First-principles data

compound, symmetry, method, volume [Å³/atom], experimental value
ordered Hf₀.₂₅Ti₀.₇₅TaCr, P2/m, PBEsol, 15.3, -
AgLiCdSiSe₃S, P1, PET-OMAD-S+D3(BJ) (machine-learned potential), 22.3, -
SnSi5N8, F-43m, r²SCAN, 9.0, -
Ba2SrCaTe4, P2/m, r²SCAN, 39.5, -
HfSi, Fm-3m, LDA, 18.1, HfSi (Pnma): volume = 16.97 Å³/atom (diffraction)
MgAgCu, P4/nmm, PET-MAD-S 1.6 (machine-learned potential), 15.8, -
ordered GaP₀.₄Sb₀.₆, Imm2, PET-OMAD-S (machine-learned potential), 24.7, -
Cs₂NiCl₅, I4mm, r²SCAN, 33.2, -
Ag2Cu4BiAsSe8, Amm2, rVV10, 25.0, -
ZrTiAg, P4/nmm, r²SCAN, 19.1, -
In4Ag7AuBi2Sb2, Cm, PET-OMAD-S (machine-learned potential), 21.5, -
TbHO2, P21/m, r²SCAN, 11.3, -
MgZn2Te3, C2221, HSE06, 30.6, -
Y₂O₂Se, I4/mmm, HSE06, 17.6, -
SnSi2N4, P21/m, PBEsol+D3, 12.4, -
V₃Mo, Cmcm, PET-OMAD-S (machine-learned potential), 13.5, -
NbV3O10, Pm, r2SCAN+rVV10, 12.5, -
Ti₂Ru₄PtAl₃, R3m, PBEsol, 13.7, -
In3Ga3NP4As, P1, r2SCAN+D3(BJ)-ATM, 21.2, -
K₂Li₂TiSe₄, C222, r²SCAN, 27.2, -
rock-salt CdTe, Fm-3m, MACE-MPA-0 (machine-learned potential), 29.0, CdTe (F-43m): volume = 34.01 Å³/atom (diffraction)
Pd₃Cu, P6₃/mmc, r2SCAN+SOC, 14.2, -
CrB-type YGe, -, r²SCAN, 22.7, -
Ca₃Ni₇Si₂, R-3m, r²SCAN, 14.6, -